Computed values

ZrO2 (P42/nmc) | r2SCAN | volume: 11.3 Å³/atom; vs experiment: volume = 11.13 Å³/atom (diffraction)
TaInS2 (P63/mmc) | r2SCAN | volume: 21.0 Å³/atom
Ga3AlP2As2 (P-4m2) | SevenNet-l3i5 (machine-learned potential) | volume: 22.2 Å³/atom
potassium sodium chloride K2NaCl3 (P-3m1), P-3m1 order with 33% unlike pairs | SevenNet-l3i5 (machine-learned potential) | volume: 29.1 Å³/atom
lanthanum magnesium germanide LaMg2Ge2 (P-3m1) | PBE | volume: 25.6 Å³/atom
ThAu intermetallic (Cmcm), +1.5% biaxial strain in the (001) plane | PBEsol | volume: 25.4 Å³/atom
ordered Cd0.5Zn0.5S (P3m1) | Stillinger-Weber (force field) | volume: 22.2 Å³/atom
CrSiO4 (Cmmm) | PBEsol | volume: 8.6 Å³/atom
Ti2NiSn intermetallic (Ama2) | PET-OMat-S (machine-learned potential) | volume: 16.5 Å³/atom
ScGaAl2N4 (Cm), -1.5% uniaxial strain along [010] | PBE | volume: 11.9 Å³/atom
manganese selenide MnSe (Cmc2_1) | r2SCAN | volume: 25.0 Å³/atom; vs experiment: MnSe (P63mc): volume = 24.70 Å³/atom (diffraction)
Ga3AlB2N6 (Amm2) | rev-vdW-DF2 | volume: 12.6 Å³/atom